{"compound": "AgCuAs2Te2", "space_group": "Pmn2_1", "method": "PET-OMat-S (machine-learned potential)", "remark": "without LO-TO splitting", "highest Γ-point phonon frequency [1/cm]": 218}
{"compound": "Al5GaN6", "space_group": "P31m", "method": "SevenNet-l3i5+D3(BJ) (machine-learned potential)", "remark": "without LO-TO splitting", "highest Γ-point phonon frequency [1/cm]": 735}
{"compound": "ordered Pt2Ge0.5Si0.5", "space_group": "C2/m", "method": "PET-OMAD-S (machine-learned potential)", "remark": "without LO-TO splitting", "highest Γ-point phonon frequency [1/cm]": 367}
{"compound": "PdNiSi2", "space_group": "P2_1/m", "method": "MACE-MPA-0 (machine-learned potential)", "remark": "without LO-TO splitting", "highest Γ-point phonon frequency [1/cm]": 352}
{"compound": "HfZr2CN2", "space_group": "Immm", "method": "SevenNet-l3i5 (machine-learned potential)", "remark": "without LO-TO splitting", "highest Γ-point phonon frequency [1/cm]": 572}
{"compound": "LaTaN2F2", "space_group": "Cmc2_1", "method": "SevenNet-l3i5 (machine-learned potential)", "remark": "without LO-TO splitting", "highest Γ-point phonon frequency [1/cm]": 772}
{"compound": "Ga3NPAs", "space_group": "P3m1", "method": "PBE", "remark": "without LO-TO splitting", "highest Γ-point phonon frequency [1/cm]": 543}
{"compound": "Co2PtPd", "space_group": "Pmmm", "method": "EAM (force field)", "remark": "without LO-TO splitting", "highest Γ-point phonon frequency [1/cm]": 256}
{"compound": "FeCo4", "space_group": "I4/mmm", "method": "PBEsol", "remark": "without LO-TO splitting", "highest Γ-point phonon frequency [1/cm]": 299}
{"compound": "hafnium germanate (HfGeO4)", "space_group": "Cmmm", "method": "LDA", "remark": "without LO-TO splitting", "highest Γ-point phonon frequency [1/cm]": 828}
{"compound": "In3P2As", "space_group": "Imm2", "method": "PBE", "remark": "without LO-TO splitting", "highest Γ-point phonon frequency [1/cm]": 312}
{"compound": "Hg2ZnSTe2", "space_group": "Imm2", "method": "Stillinger-Weber (force field)", "remark": "without LO-TO splitting", "highest Γ-point phonon frequency [1/cm]": 406}
{"compound": "Fe2PtPd", "space_group": "P4/mmm", "method": "PBE", "remark": "without LO-TO splitting", "highest Γ-point phonon frequency [1/cm]": 246}
{"compound": "La2NiSnO6", "space_group": "P2_1/c", "method": "PBE", "remark": "without LO-TO splitting", "highest Γ-point phonon frequency [1/cm]": 575}
{"compound": "lead(II) chromate (PbCrO4)", "space_group": "Cmmm", "observed": "PbCrO4 (P21/c): highest zone-centre phonon 879 cm⁻¹ (295 K, Raman scattering)", "method": "MACE-MPA-0 (machine-learned potential)", "remark": "without LO-TO splitting", "highest Γ-point phonon frequency [1/cm]": 618}
{"compound": "ordered Sb2Te2.5Se0.5", "space_group": "Cm", "method": "SevenNet-0 (machine-learned potential)", "remark": "without LO-TO splitting", "highest Γ-point phonon frequency [1/cm]": 158}